First-principles data

[rev-vdW-DF2] rhombohedral Ge7SiC8 (R3m), at 0.5 GPa: density of states N(E) averaged over approximately EF ± 0.4 eV = 0.163 states/eV per atom
[HISS] hexagonal NbMnAl (P6_3/mmc), on the lattice of NbMnGa: total magnetic moment per atom = 0.88 μB/atom
[r²SCAN] tetragonal Mn4VFeTi2N2 (I4/mmm) (remark: doubtful: it includes the strain energy of another functional's geometry): formation energy = -0.28 eV per atom
[PBEsol] rhombohedral CaTcF6 (R-3), -3% biaxial strain in the (0001) plane (remark: doubtful: the cell's symmetry or starting geometry may have kept it from a lower structure): mean atomic volume = 17.7 Å³/atom
[LAK] HfSnPt2S8 (C2/c) (remark: doubtful: it includes the strain energy of another functional's geometry): energy relative to the C2/m ordering with 67% unlike pairs = -7.523 meV/atom
[PET-OMat-S (machine-learned potential)] tetragonal Sc2FeRuCo4C2 (I4/mmm): mean atomic volume = 11.5 Å³/atom
[SCAN+rVV10] tetragonal Sr2CuO2Cl2 (I4/mmm), +3% uniaxial strain along [110]: theoretical Eg = 0.00 eV [measured: unstrained Sr2CuO2Cl2 (I4/mmm): optical gap = 2.0 eV (roughly, at the peak of the charge-transfer exciton, at an unstated temperature, from the optical absorption spectrum)]
[PBEsol] tetragonal PdNi2In (P4/mmm), +2% biaxial strain in the (001) plane: theoretical Eg = 0.00 eV